sphalerite (ZnS), (110) face, film thickness 7.6 Å; LDA; electron affinity 3.9 eV; vs experimental value: electron affinity 3.8 eV ((110) face, photoemission ionisation energy minus band gap)
Ge4S2SeTe [Pm], sheet, layer count 1; rev-vdW-DF2; mean distance to the nearest neighbour 2.495 Å; height between the outermost atoms 2.806 Å; lattice constant a 3.919 Å; lattice constant b 8.623 Å
ZrTiSiGe [Pm], neutral Ti vacancy (site 4 of 4), 32-atom cell, μ_i = μ_i(pure element); PBEsol; formation energy 2.7 eV
HfSe2, sheet; HSE06; ionization energy 6.0 eV